{"formula": "Lu₂ScAlO₆", "sg": "C2/m", "case": "under uniaxial strain of -1.5% in the [010] direction", "xc": "DD-r2SCANH", "calculated band gap [eV]": 6.59}
{"formula": "SrZnO2", "sg": "R-3m", "case": "+2% biaxial strain in the (10-10) plane, other dimensions held", "xc": "DSH", "calculated band gap [eV]": 5.21, "measured": "SrZnO2 (Pnma): band gap 3.95 eV (nanostructure, optical absorption edge)"}
{"formula": "Zn2InSb2", "sg": "P-3m1", "xc": "HSE06", "calculated band gap [eV]": 0.00}
{"formula": "Sn4CdS4Te", "sg": "I4/m", "xc": "sX-LDA", "calculated band gap [eV]": 0.39}